DFT results

Q: What does r²SCAN+SOC give for BaGe<sub>2</sub>Ru<sub>2</sub> (Fddd)?
A: The near-Fermi-level density of states (DOS, window half-width ≈ 0.4 eV) is 0.315 states/eV per atom.

Q: What does HISS give for the (001) facet of scheelite-type O<sub>4</sub>ScV (7.9 Å thick)?
A: The calculated E<sub>g</sub> (direct) is 4.884 eV.
Measurements on bulk O4ScV (I41/amd) find an optical gap of 3.49 eV (77 K, lowest band of the luminescence excitation spectrum).

Q: What does PBEsol+U give for the (110) facet of K<sub>2</sub>NiO<sub>2</sub> (I4/mmm) (11.1 Å thick)?
A: The largest on-site spin moment is 1.470 μ_B.

Q: What does HSE12s give for the (100) facet of GdKTe<sub>4</sub> (P4/nbm) (6.7 Å thick)?
A: The calculated energy band gap is 1.49 eV.